First-principles data

Ga3Si4S3 (space group P-3m1, no. 164) by r2SCAN+rVV10 => mean atomic volume 21.2 A^3/atom
Cs7LaIr6O21 (space group P63/mmc) by PBEsol => mean atomic volume 17.3 A^3/atom
Ti3Tl2B4 (space group P-3m1) by r2SCAN => mean atomic volume 12.9 A^3/atom
BaIrGe3 (space group I4mm, no. 107) by r2SCAN => mean atomic volume 21.3 A^3/atom
CaY4Ge4Te (space group Pmmn, no. 59) by r2SCAN => mean atomic volume 24.5 A^3/atom
PdOsSbTe3 (space group P21, no. 4) by r2SCAN => mean atomic volume 24.2 A^3/atom
orthorhombic PtSi (space group Pnma) by r2SCAN => mean atomic volume 15.1 A^3/atom; vs expt.: volume 14.95 Å³/atom (diffraction)
Co2AsP3 (space group P21, no. 4) by r2SCAN => mean atomic volume 13.5 A^3/atom